{"formula": "Ba2CN2BrI", "sg": "Cm, #8", "case": "6 GPa", "xc": "r²SCAN", "computed band gap [eV]": 4.18}
{"formula": "CaPd2P2", "sg": "P4/mmm, #123", "xc": "r²SCAN", "N(E) within ~0.2 eV of EF [states/eV per atom]": 0.312, "direction-averaged ωp [eV]": 4.688, "unscreened plasma energy in the basal plane [eV]": 4.443, "unscreened plasma frequency along c [eV]": 5.142, "directionally averaged resistivity–mean free path product [10⁻¹⁶ Ω m²]": 16.31, "ab-plane ρ × λ [10⁻¹⁶ Ω m²]": 18.34}
{"formula": "VNb2C2", "sg": "R-3m, #166", "xc": "PBEsol", "elastic constant C33 [GPa]": 454.3, "elastic constant C44 [GPa]": 116.8, "direction-averaged ωp [eV]": 4.732, "unscreened plasma energy in the basal plane [eV]": 4.583, "unscreened plasma frequency along c [eV]": 5.019, "directionally averaged resistivity–mean free path product [10⁻¹⁶ Ω m²]": 12.41}
{"formula": "rock-salt PbSe", "sg": "Fm-3m", "case": "-1.2% biaxial strain in the (110) plane", "xc": "vdW-DF2", "energy relative to the unstrained structure [meV per atom]": 2.400, "mean in-plane stress σ∥ (positive = tensile) [GPa]": -0.977}
{"formula": "Al2PSbO8", "sg": "Cmmm, #65", "xc": "r²SCAN", "remark": "without LO-TO splitting", "top zone-centre optical mode [cm^-1]": 898}
{"formula": "CuGaC4N4", "sg": "P-43m, #215", "case": "under uniaxial strain of -0.75% in the [111] direction", "xc": "HSE06", "computed band gap [eV]": 4.69}
{"formula": "HgBe4Se4Te", "sg": "Imm2, #44", "xc": "PBEsol", "mean atomic volume [Å³ per atom]": 19.9}
{"formula": "stannite Cu2HgSnS4", "xc": "r²SCAN", "remark": "doubtful", "c-axis phonon thermal conductivity κph at room temperature [W m-1 K-1]": 1.604}
{"formula": "SrCaAuAs", "sg": "F-43m, #216", "xc": "LDA", "mean atomic volume [Å³ per atom]": 23.8}
{"formula": "AgPt2Zn2Ga2", "sg": "R-3m, #166", "xc": "HSE06", "N(E) within ~0.2 eV of EF [states/eV per atom]": 0.240}
{"formula": "Sr2PdPtGe6", "sg": "Amm2, #38", "xc": "OFR2", "remark": "doubtful: it includes the strain energy of another functional's geometry", "ΔH_mix relative to SrPdGe3 (I4mm) and SrPtGe3 (I4mm) [meV per atom]": 1.222}
{"formula": "LaTi2CoPd", "sg": "I4mm, #107", "xc": "MACE-MPA-0 (machine-learned potential)", "lowest ω_opt(Γ) (< 0 if imaginary) [cm^-1]": 84.48}
{"formula": "MnPb2", "sg": "I4/mcm, #140", "case": "applied [110]–[001] shear of +4.5%", "xc": "MACE-MPA-0 (machine-learned potential)", "lowest ω_opt(Γ) (< 0 if imaginary) [cm^-1]": 40.96}
{"formula": "TiNb", "sg": "I4/mmm", "xc": "HSE06", "mean atomic volume [Å³ per atom]": 17.5}
{"formula": "LuSc2Co3C6", "sg": "C2, #5", "xc": "N12", "formation energy [eV atom⁻¹]": -0.33}
{"formula": "LaTiP2", "sg": "R-3m", "xc": "HSE06", "N(E) within ~0.2 eV of EF [states/eV per atom]": 0.404, "mean Fermi speed [10⁵ m/s]": 5.860}
{"formula": "CaRhO6I", "sg": "P312, #149", "xc": "HSE06", "computed band gap [eV]": 3.27}
{"formula": "HgCd3S2Te2", "sg": "P3m1", "xc": "PBEsol", "mean atomic volume [Å³ per atom]": 29.4}
{"formula": "NbTiSi2", "sg": "Amm2, #38", "xc": "HSE06", "formation energy [eV atom⁻¹]": -0.75}
{"formula": "rocksalt InAs", "case": "under uniaxial strain of -4.5% in the [110] direction", "xc": "HISS", "remark": "without LO-TO splitting", "top zone-centre optical mode [cm^-1]": 126, "lab value": "unstrained InAs (zinc blende, F-43m): highest zone-centre phonon 217.3 cm⁻¹ (300 K, Raman)"}
{"formula": "Y3Ga2InN6", "sg": "C2/m, #12", "xc": "PET-MAD-S 1.6 (machine-learned potential)", "remark": "without LO-TO splitting", "top zone-centre optical mode [cm^-1]": 670}
{"formula": "ZrNi2Si2", "sg": "I4/mmm, #139", "xc": "BLYP", "N(E) within ~0.2 eV of EF [states/eV per atom]": 0.601}
{"formula": "AgInGa4TeS3Se4", "sg": "Cm, #8", "xc": "mTASK", "direction-averaged hole mass mh (harmonic mean) [m_0]": 0.956}
{"formula": "AgSn2", "sg": "Fm-3m, #225", "case": "(111) in-plane biaxial strain of +0.8%", "xc": "r²SCAN", "lattice constant a [angstrom]": 6.734, "density ρ [g cm⁻³]": 7.513, "mean nearest-neighbor separation [angstrom]": 2.903, "minimum first-shell distance around Sn [angstrom]": 2.903, "maximum first-shell Sn–neighbour separation r_max [angstrom]": 2.921, "εzz (z normal to the (111) plane) [%]": -1.696}